Formula  Space group  System  Theory  Remark  Result  experimental value
dissociative ionization of gaseous Ir(CO)3 by electron impact to give Ir(CO)2 + CO⁺ + 2 e⁻  -  -  r2SCAN-D4//ωB97X-D3(BJ)  not checked against measurements  thermodynamic threshold energy at 0 K 15.65 eV  -
the reaction CHNH2* → NH2* + CH* on Al/Ni-terminated NiAl(110)  -  -  harmonic transition-state theory on RPBE//rev-vdW-DF2  -  log10 k_fwd (s⁻¹) at 200 °C 5.7; log10 k_fwd (s⁻¹) at 300 °C 7.1; log10 k_fwd (s⁻¹) at 400 °C 8.2; log10 of the backward rate constant in site⁻¹ s⁻¹ at 300 °C and unit coverages 2.2  -
Au-Sc-Al compound Au2ScAl  Fm-3m, no. 225  -  r²SCAN  the lattice has imaginary phonons at 295 K in one or more functionals  lattice parameter a 6.5493 Å  a = 6.53 Å
α-Al2O3  R-3c  interstitial O next to interstitial O, charge +2, spin 1, about C1 symmetry, nucleus: Al with 6 O at 1.83 to 2.00 Å, 1.86 Å from the atom with the most spin  HSE  -  ²⁷Al quadrupolar coupling constant -2.92 MHz; asymmetry parameter of the electric-field-gradient (EFG) tensor 0.76; Voronoi atomic spin population ρ -0.006 electrons; PAW-sphere s spin population of the atom -0.002 electrons; site-projected net spin of p character (PAW sphere) -0.004 electrons; Nd↑ − Nd↓ in the atom's PAW sphere -0.001 electrons  -
thermal ALD of RhSi on Si-terminated MnP-type RhSi(011) (axes b < a < c) from Rh(C2H4)2Cp, then SiH2I2  -  doses: 10 Pa for 2 s then 100 Pa for 10 s, with 5 s purges  a mean-field microkinetic model on RPBE//rev-vdW-DF2 (worse than guessing on published processes)  this model missed its lab check; the model has no sink for the precursor's carbon, so any that stays limits growth; some by-products' volatility is assumed; no growth of RhSi; that may be false, as this functional puts deposition too far uphill  net Rh atom uptake per ALD cycle at 400 °C 0.00 atoms/nm²; net Si atom uptake per ALD cycle at 400 °C 0.00 atoms/nm²  -
Mo at the Σ5 (310)[001] symmetric tilt grain boundary in fcc Rh  -  one solute atom per 0.91 nm²  r²SCAN  this method missed its lab check  E_seg,min (from a bulk Rh substitutional site, negative if bound) -0.21 eV  -
amorphous MgAl2O4  -  reaction Mg-O + H2O → Mg-OH + H-O of one molecule with one Mg-O bond, at one 2.08 Å bond picked as typical, with the attacked Mg bonded to 5 O, and the leaving O to 1 Al and 3 Mg at angles of 89°, 109° and 128° to the bond, at the transition state  r2SCAN+rVV10  a learned potential made the glass; other bonds change too  attacked-Mg Bader charge 1.67 e; Bader charge q(O) of the leaving atom -1.55 e; Bader charge of the molecule-derived O -1.45 e; Bader effective charge of the H atom that undergoes transfer 0.61 e  -
gas-phase abstraction reaction of MoCl4 with SiH3 to give MoCl3 and SiH3Cl  -  -  ωB97X-D3(BJ)  -  activation entropy at 298 K and 1 bar (from separated reactants, quartet path) -154.4 J/(mol K); zero-point contribution to the activation enthalpy (from separated reactants, quartet path) 12.1 kJ/mol  -
bare (100)-oriented silicon surface with asymmetric dimers in a primitive (2×2) pattern  -  Cl atom (bonded to Si of the surface) of reacted SiHCl3 (split into Cl2HSi (on Si) and Cl (on Si)), 0.85 nm⁻² coverage  r2SCAN on r2SCAN+rVV10 geometries  other products may be lower  Q_Bader of Cl (ground state) -0.76 e; final-state partial charge on Cl from Bader analysis, including the charge of the core hole -0.03 e; core-hole-induced increase in the adsorbate's Bader electron count (overestimates CT) 0.15  -
SiCl2F2(ads) on PtSi(011) (b < a < c setting) with outermost Si layer  -  -  detailed balance with unit sticking on r2SCAN+rVV10//rev-vdW-DF2  the same calculation in rev-vdW-DF2 missed its lab check on binding energies  log10 of the thermal desorption rate constant k_des in s⁻¹ at 200 °C 12.6; log10 of the thermal desorption rate constant k_des in s⁻¹ at 300 °C 13.1; log10 of the thermal desorption rate constant k_des in s⁻¹ at 400 °C 13.4  -
bare CoSi2(111) slab whose topmost trilayer is Si–Co–Si  -  surface Si atom (bonded to 2 Co and Si, and to O of the adsorbate; 0.1 Å above the adsorbate-free surface's top heavy atom) beside reacted N2O (split into N2 (on Co) and O (on Si)), 0.91 nm⁻² coverage  r2SCAN+rVV10  other products may be lower  shortest Si–Co bond length 2.21 Å; longest Si-Co bond distance 2.22 Å; Si-Si bond distance 2.50 Å; d(Si–O_ads) 1.71 Å  -
a-InGaZnO (In:Ga:Zn = 4:2:3)  -  Ga atom (bonded to 3 O and 1 H; to 4 O without the defect; 1.42 Å from the defect) at an O vacancy holding one H (charge -1; as H on metal; the missing O was bonded to 1 In, 1 Ga and 1 Zn; nearest metals Ga at 1.4 Å, In at 1.8 Å, Zn at 2.2 Å, In at 3.2 Å and Zn at 3.3 Å)  LAK on r2SCAN geometries  such values missed their lab check; a learned potential made the glass; it may ionize in a larger cell; metals trap two of the electrons, and in HSE06 such forms are almost never as stable as charge +1  ⁷¹Ga quadrupole coupling constant (C_Q) -14.6 MHz  -
NO adsorbed on Ru(0001) precovered with 1 ML H in fcc hollows  -  associative (non-dissociative) adsorption at 0.99 nm⁻²  rev-vdW-DF2  a bond of the surface opens  shortest N_ads–Ru_surf bond distance 2.05 Å  -
wurtzite GaN  P63mc  Li on Ga's site, charge -1, spin 1/2, about C3v symmetry, nucleus: Ga with 4 N at 1.93 to 1.96 Å, 1.94 Å from the atom with the most spin, mean of 3 alike  DD-PBE0 on HSE06 geometries  -  ⁶⁹Ga nuclear quadrupole coupling eQV_zz/h 15.3 MHz; Voronoi atomic spin population ρ -0.005 electrons  -
the gas-phase reaction Al(Me-amd)I2 → AlI2 + Me-amd  -  Me-amd: N,N'-dimethylacetamidinate  rev-vdW-DF2//PBE0-D3(BJ)  not checked against measurements  ΔH_298K of reaction 458.4 kJ/mol  -
fragmentation of an isolated Mo(CO)5(PH3) molecule into Mo(CO)5⁻ and PH3 upon electron attachment  -  -  r2SCAN-D4//ωB97X-D3(BJ)  not checked against measurements  thermodynamic threshold energy at 0 K -0.75 eV  -
c-BN  -  Si substituting for B, charge -1, atom: B with 3 N at 1.52 to 1.57 Å, 1 B at 1.80 Å and 1 Si at 2.07 Å, 2.1 Å from the defect  HSE06 ΔSCF on r2SCAN geometries  such values missed their lab check, which had only other elements  B 1s core-level shift relative to the perfect crystal -1.63 eV  -
molybdenum silicide (MoSi2)  I4/mmm, no. 139  Cu substituting for Si  r2SCAN + defect scattering theory  not checked against measurements; only the initial slope, as a whole at.% may add far less; may not be converged with the cell's size  Tr(Δρ0)/(3c) (c → 0) 110 μΩ cm per at.%; specific residual resistivity along the a axis (dilute limit) 122 μΩ cm per at.%; c-axis residual resistivity per atomic percent in the dilute limit 85.4 μΩ cm per at.%  -
a-InGaZnO (In:Ga:Zn = 1:4:1)  -  O atom (bonded to 2 In and 2 Zn at 2.00 to 2.25 Å), defect-free quenched configuration #2  r²SCAN  such values missed their lab check; a learned potential made the glass  C_Q (e²qQ/h) of ¹⁷O -3.06 MHz; EFG tensor asymmetry 0.80  -
the aqueous cleavage of the Si-H bond of Si(GeH3)3-H (a cluster model of SiGe) by HF  -  3 further explicit waters, etchant at 1 mol/L, associative path  ωB97M-V/SMD//B3LYP-D4  this method missed its lab check; the change with temperature is unreliable  activation free energy at 80 °C (largest rise from the reactants or any earlier minimum) 95.3 kJ/mol; log10 of the reaction rate per bond in 1/s from the Eyring equation at 80 °C with 1 M etchant -1.2  -
EtSH adsorbed on α-quartz SiO2(0001) with 9.7 geminal silanols per nm²  -  coverage 0.70 per nm², intact  r2SCAN+rVV10  -  E_def(surface) 0.19 eV; molecular deformation energy on adsorption 0.00 eV; interaction term of the adsorption energy, with adsorbate and surface in their deformed geometries -0.63 eV; E_ads,nl (nonlocal dispersion part of the adsorption energy) -0.21 eV  -
aqueous conversion of [Al(C6H4O2)(H2O)4]⁺ (octahedral, singlet, ligand bound by 2 phenolic O) to [Al(C6H5O2)(OH)(H2O)4]⁺ (octahedral, singlet, ligand bound by 1 phenolic O, protonated at phenolic O)  -  balanced by liquid water; ligand, in any protonation state: catecholate  PBE0-D3(BJ)/SMD//B3LYP-D4 with no outer waters  not checked against measurements  change in standard Gibbs free energy at 25 °C 33.9 kJ/mol  -
NiSi2  Fm-3m  Zn on Ni's site  RPBE  not checked against measurements  triply degenerate eigenvalue of the elastic dipole tensor (> 0 for dilatation of the crystal) 10.4 eV  -
a-Si3N4 with an areal density of 4.3 per nm² for NH2 and 4.3 per nm² for NH  -  reaction N-H* + HfCp2Cl2 → N-Hf(C5H5)2Cl* + HCl (HfCp2Cl2 = dichlorobis(cyclopentadienyl)hafnium) at a full inhibitor layer of acetic acid (bound by AcOH + NH2* → C2H3O2* + NH3; 4.3 per nm²), less one molecule per cell,, surface cell area 1.16 nm²  r2SCAN+rVV10  one patch of a glass that a learned potential made; the slab has a lower form  r‡(Hf–N) for the reacting atoms 2.22 Å; r‡(N–H) for the reacting atoms 1.56 Å; r‡(Hf–Cl) for the reacting atoms 3.85 Å; r‡(H–Cl) for the reacting atoms 1.45 Å  -